Computed values

HSE06 predicts that K3TiF7 (R-3m) has a calculated electronic band gap of 4.94 eV. r²SCAN+rVV10 predicts that Li3TcO5 (C2/m, No. 12) has a calculated electronic band gap of 1.81 eV. r2SCAN gives MgScAlO4 (R3m, No. 160) a calculated electronic band gap of 5.07 eV. r2SCAN predicts that Rh3Zn2Ge (Cmmm, No. 65) has a calculated electronic band gap of 0.00 eV. r2SCAN predicts that CuGaI4 (I-4, No. 82) has a calculated electronic band gap of 2.05 eV. r2SCAN gives Sr3AlO4F (I4/mcm, No. 140) a calculated electronic band gap of 5.05 eV. r2SCAN predicts that YRuGe (P4/nmm, No. 129) has a calculated electronic band gap of 0.00 eV. r2SCAN predicts that ScGaO3 (R-3, No. 148) has a calculated electronic band gap of 4.90 eV. r²SCAN+rVV10 predicts that Ti2N2Se (P-3m1, No. 164) (NSP calculation) has a calculated electronic band gap of 0.00 eV. r²SCAN+rVV10 gives ZrNbTe4 (C2/m) a calculated electronic band gap of 0.00 eV. HSE06 gives YNiSb (F-43m, No. 216) a calculated electronic band gap of 0.44 eV. HSE06 predicts that Ba2PdF6 (Cmce) has a calculated electronic band gap of 3.92 eV. HSE06 predicts that GaAlWO6 (P-421m, No. 113) has a calculated electronic band gap of 2.88 eV. HSE06+D3 gives Pb2(BO3)I (P321, No. 150) a calculated electronic band gap of 3.87 eV. In the lab, K3Sb (Fm-3m) shows a band gap of 1.4 eV (cubic, p-type photocathode). HSE06 predicts that cubic potassium antimonide has a calculated electronic band gap of 1.47 eV. r2SCAN predicts that Au2ZrAl (Fm-3m, No. 225) has a calculated electronic band gap of 0.00 eV. optB86b-vdW predicts that CsAs4O6F (P6/mmm, No. 191) has a calculated electronic band gap of 3.26 eV. When CdGa2O4 (Fd-3m) is measured, the band gap is 3.5 eV (powder, diffuse reflectance). r2SCAN gives cadmium gallate (Pnma, No. 62) a calculated electronic band gap of 2.20 eV. PBE predicts that RaPt2 (P6/mmm) has a calculated electronic band gap of 0.00 eV. HSE06 predicts that beryllium hydroxide (C2, No. 5) has a calculated electronic band gap of 7.15 eV. DD-r²SCANH with spin-orbit coupling gives sodium hexafluoroantimonate (Fm-3m, No. 225) a calculated electronic band gap of 13.09 eV. DD-RSH-CAM with spin-orbit coupling gives ZnBeS2 (I-42d) a calculated electronic band gap of 4.71 eV. HSE06 gives Tl2PdCl4 (P4/mmm, No. 123) a calculated electronic band gap of 1.86 eV. GW (G0W0 from HSE06) predicts that scheelite zirconium germanate (start: HSE06) has a calculated electronic band gap of 6.80 eV.